Calculated properties

At the r2SCAN level, the (100) surface of InAl8 (I4/mmm) (17.6 Å film) (remark: doubtful: it includes the strain energy of another functional's geometry) shows a surface energy σ of 0.92 J/m^2.
According to r²SCAN+rVV10, the point defect Sn_Ta in Ni6TaZn (P4/mmm) (1 out of 4) has a density of states N(E) averaged over approximately EF ± 0.4 eV of 0.613 states/eV per atom, a near-EF spin polarization of -37.54 %, a total spin moment per cell of 3.346 μ_B and a largest local magnetic moment (spin contribution) of 0.406 μ_B.
At the r2SCAN level, Ni2Se3 (R-3c) shows a lattice parameter a of 6.115 Å, a lattice parameter c of 16.02 Å, a volumetric mass density of 6.802 g/cc, an average nearest-neighbor distance of 2.401 Å and a shortest interatomic distance d_min of 2.401 Å.
At the HSE06 level, ordered Ba1.5Ca0.5Mg (P4/mmm) (remark: doubtful: it includes the strain energy of another functional's geometry) shows a formation energy from the elements of -0.04 eV atom⁻¹.
At the r2SCAN level, the point defect Zr_Hf in Hf2Pt9Sb (P4/mmm) (1 out of 4) shows a density of states N(E) averaged over approximately EF ± 0.4 eV of 0.373 states/eV per atom.
At the LDA level, a BCuO2(110) slab (I-42d) (12.2 Å thick layer) shows an E_vac − E_VBM of 5.01 eV.
According to r2SCAN, the neutral point defect V_O (site 1 of 2) in kononovite (FMgNaO4S) (32-atom supercell, referenced to the pure elements) has an energy of formation of 3.34 eV.
At the r2SCAN level, the neutral point defect V_K (site 1 of 2) in K3Nb2O9Zr (P-3m1) (30-atom supercell) shows a mean radial displacement of the defect's first coordination shell (positive outward) of 0.016 Å and a maximum host-atom displacement of 0.082 Å.
Experiment gives TeZn (F-43m) a volume of 28.22 Å³/atom (diffraction). According to PBEsol, zincblende TeZn has a mean atomic volume of 27.9 A^3/atom.
At the r2SCAN level, the point defect S_O (site 7 of 8) in CaLa3O12Ti4 (Pm) (1 out of 24) shows a lattice parameter a of 5.600 Å, a unit-cell edge length b of 7.845 Å, a lattice parameter c of 5.649 Å, a doped-site bond distance d_avg, averaged over the 2 nearest neighbours of 2.240 Å and a per-atom volume change ΔV/V0 of 3.127 %.
According to TM, CrNi5 (P4/mmm) has a density of states N(E) averaged over approximately EF ± 0.2 eV of 1.282 states/eV per atom, a near-EF spin polarization of -45.19 % and a largest local magnetic moment (spin contribution) of 0.709 μ_B.
At the SOGGA level, an ordered In0.6Ga0.4As0.4Sb0.6(11-20) slab (R3m) (4.4 Å thick layer) shows a CBM depth below vacuum of 3.70 eV.